Crystal  Space group  System  experimental value  Functional  Remark  Result
Ga3AlSb3N  Pmm2  -  -  PBEsol  -  θD from elastic constants 279.5 K
In6PSb5  C222  at 0.5 GPa  -  r2SCAN  without LO-TO splitting  highest Γ-point phonon frequency 290 cm⁻¹
Pb3Si4Ge7  R3m  -  -  LDA  -  average volume per atom 24.0 Å^3/atom
Ba2AuSb (barium gold antimonide)  Amm2  -  -  r2SCAN  -  formation energy per atom -1.05 eV atom⁻¹
CsKNaAs  P-3m1  on the lattice of CsKNaP  -  HSE06  without LO-TO splitting  highest Γ-point phonon frequency 182 cm⁻¹
YSF  Pnma  -1% biaxial strain in the (001) plane  -  PBEsol  without LO-TO splitting  highest Γ-point phonon frequency 448 cm⁻¹
YNbGa  P4/nmm  -  -  PBEsol  -  DOS within ~0.2 eV of EF 0.821 states/eV per atom; Drude ħω_p (rms average over x, y and z) 3.673 eV; Drude ħω_p (ab-plane component) 4.247 eV; Drude plasma energy ħω_p along the c axis 2.099 eV; (ρλ)_avg over directions 16.86 10⁻¹⁶ Ω m²; ρ0λ within the basal plane 13.13 10⁻¹⁶ Ω m²
ordered Zn2PdGa0.5Al0.5  P-6m2  -  -  PBEsol  -  DOS within ~0.2 eV of EF 0.235 states/eV per atom; GH 43.61 GPa; VRH Young's modulus 116.8 GPa; stiffness matrix element C11 198.5 GPa; stiffness matrix element C12 107.6 GPa; stiffness matrix element C13 74.54 GPa
Hf2Mo2CN2  Imm2  -  -  r2SCAN  without LO-TO splitting  highest Γ-point phonon frequency 620 cm⁻¹
MgLaZnIn2 intermetallic  I4mm  -  -  vdW-DF3-opt1  -  DOS within ~0.2 eV of EF 0.303 states/eV per atom
Mn2CoIn intermetallic  P4mm  -  -  r2SCAN  -  DOS within ~0.2 eV of EF 0.780 states/eV per atom; Fermi velocity averaged over the Fermi surface 2.715 10⁵ m/s; near-EF spin polarization -48.98 %
VPdS2 (vanadium palladium sulfide)  R-3m  -  -  PET-OMat-S (machine-learned potential)  -  stiffness matrix element C44 28.25 GPa; polycrystalline Poisson's ratio ν (Hill average) 0.301; longitudinal wave speed cL in a polycrystal 5.518 km/s; shear sound speed (polycrystalline) 2.942 km/s; θD from elastic constants 388.4 K
vanadium digermanide  P6222  using the TiGe2 cell parameters  -  HSE06  doubtful  lowest q = 0 optical phonon frequency ν_opt (minus sign if imaginary) 111.2 cm⁻¹
FrOsF6 (francium osmium fluoride)  R-3  -  -  r2SCAN+rVV10  -  largest on-site spin moment 1.671 μB
VTl2F4  I4/mmm  +1.6% biaxial strain in the (001) plane  -  PBEsol  -  lowest q = 0 optical phonon frequency ν_opt (minus sign if imaginary) 30.76 cm⁻¹
CaPd2Sn intermetallic  R-3m  [1-100] axis strained uniaxially by +4.5%  -  PET-OMat-S (machine-learned potential)  -  strain energy per atom 13.10 meV per atom; σ_uniaxial (tensile > 0) 4.056 GPa
NaLiAl2Se4  I-4  -  -  HSE06  -  computed energy band gap 3.92 eV
NaMnSb (sodium manganese antimonide)  P4/nmm  -  ordered moment = 4.08 μB (for Mn, at 24 K, by neutron diffraction)  HSE06  not the ground state  largest on-site spin moment 4.706 μB
SrCuGa3 intermetallic  I4mm  -  -  PBEsol  -  formation energy per atom -0.41 eV atom⁻¹
ordered Ga0.5Al0.5As  Pmm2  -  -  r2SCAN  -  calculated density 4.487 g/cm³; average nearest-neighbor distance 2.454 Å; unit-cell parameter a 4.012 Å; length of lattice vector b 12.03 Å; lattice parameter c 5.670 Å; mean As-site bond distance (CN = 4) 2.456 Å
Pb3CdSn2S6 (lead cadmium tin sulfide)  Amm2  -  -  PBEsol  -  computed energy band gap 0.00 eV
YAlSi (yttrium aluminum silicide)  P-6m2  -  -  LDA  -  computed energy band gap 0.00 eV
MgTlF3 fluoroperovskite  -  under an applied pressure of 2 GPa  -  HSE06+BSE  -  index of refraction at 589 nm (excitons included) 2.008
Li2MgCl2Br2  Cmmm  -  -  PBEsol  -  average volume per atom 20.9 Å^3/atom